crystal, space group, system, theory, calculated energy band gap [eV], experiment
SrLa4Ti4O15, P-3c1, -, DD-RSH-CAM with spin-orbit coupling, 5.24, "band gap 3.82 eV (powder, diffuse reflectance onset)"
NaOsO3, #63, no spin, DFT (r2SCAN), 0.00, "NaOsO3 (Pnma): band gap 0.1 eV (extrapolated to 0 K, by optical conductivity)"